First-principles data

Ti4Bi2Sb5As (Amm2) by HSEsol → V/N 20.7 Å³/atom
BN (P-6m2, #187), +1.5% strain along the [0001] axis, no transverse cell relaxation by DD-PBE0 → theoretical bandgap 6.51 eV [experiment: unstrained BN (P-6m2): optical gap = 6.04 eV (deep-UV cryogenic micro-photoluminescence of the exciton)]
Li3ScAs2 (P-3m1) by vdW-DF2 → V/N 17.1 Å³/atom
Zn2HgBeMg2Te3S3 (P1, #1) by r2SCAN → V/N 24.9 Å³/atom
AlInSrTe4 (P4/nbm, #125) by r2SCAN → V/N 35.8 Å³/atom
zinc-blende BeTe, shear strain of +3.38% between the [110] and [001] directions by r2SCAN → softest optical mode frequency at q = 0 (negative if unstable) 443.9 cm-1, lattice thermal conductivity at 300 K, averaged over x, y and z 73.11 W/(m·K), average lattice thermal conductivity of the isotopically pure crystal at 300 K 135.6 W/(m·K)
AlScN2 (I4_1/amd, #141) by PBEsol on HSE06 bands + spin-orbit coupling → in-plane (ab) hole mobility at 300 K 101.7 cm²/(V s), μh,c (300 K) 70.63 cm²/(V s), 300 K average hole mobility in the plane of the applied strain 101.7 cm²/(V s), μh,⊥ (⊥ to strained plane, T = 300 K) 70.63 cm²/(V s)
PbInNaO4 (I-4, #82) by r2SCAN (remark: doubtful: two programs disagree under PBEsol) → lattice constant c 8.963 Å
Ni2Nb3Ta (Amm2, #38), (100) in-plane biaxial strain of -0.8% by BEEF-vdW → DOS near EF (about ±0.2 eV) 0.855 states/eV per atom, E(ε) − E(0) 0.985 meV atom⁻¹, ⟨σ∥⟩ (tension positive) -1.076 GPa
NbTiLa2Ge2 (P-4m2, #115), (001) in-plane biaxial strain of +1% by MACE-MPA-0 (machine-learned potential) → softest optical mode frequency at q = 0 (negative if unstable) 63.13 cm-1
TiTeSe2S2 (P-1, #2), (100) in-plane biaxial strain of +2.4% by HSE06+D3(BJ) → theoretical smallest direct gap 0.491 eV, E(ε) − E(0) 7.669 meV atom⁻¹, ⟨σ∥⟩ (tension positive) 2.157 GPa
La2AsBi (R-3m, #166) by HSE06 → theoretical bandgap 0.00 eV
MoZrHfN3 (P6_3mc, #186) by LDA → E_f -1.57 eV atom⁻¹
Sc2Te (I4/mmm, #139) by rMS-RPBEl → V/N 23.1 Å³/atom
ZrInAgTe3 (P2_1/m, #11) by AM05 (remark: doubtful: it includes the strain energy of another functional's geometry) → E_f -0.49 eV atom⁻¹
Ag2YMgSi2 (P-3m1, #164) by PBEsol → single-crystal elastic constant C33 120.2 GPa, single-crystal elastic constant C44 40.33 GPa, direction-averaged Drude plasma frequency 5.094 eV, ab-plane unscreened plasma frequency 4.751 eV, Drude plasma energy ħω_p along the c axis 5.719 eV, (ρλ)_avg over directions 15.02 10⁻¹⁶ Ω m²
Ga2AgTa (P4/mmm, #123) by HSE06 → V/N 16.2 Å³/atom
Cd3Ga2 (P-3m1) by PET-OMat-S (machine-learned potential) → V/N 23.8 Å³/atom
KFrBr2 (R-3m, #166) by HSE12 → theoretical bandgap 5.46 eV
Cu4ZrMg (F-43m, #216) by WC → DOS near EF (about ±0.2 eV) 0.448 states/eV per atom
Mg2STe (P3m1, #156), -3% uniaxial deformation along [0001] by HSE06 → a-axis length 4.329 Å, lattice constant c 13.56 Å, density 3.143 g cm⁻³, ⟨dNN⟩ 2.544 Å, shortest Mg–neighbor distance in the first coordination shell 2.404 Å, largest Mg–ligand distance in the first coordination shell 2.784 Å
AgHg2BSe4 (I-4) by r2SCANh → theoretical bandgap 0.58 eV
AlSiCN (P3m1), -0.8% uniaxial strain along [11-20] by r2SCAN → E(ε) − E(0) 0.949 meV atom⁻¹, σ (uniaxial, tension positive) -3.531 GPa
Ta2TiSi2C5 (P3m1, #156) by PET-MAD-S 1.6 (machine-learned potential) → E_f -0.21 eV atom⁻¹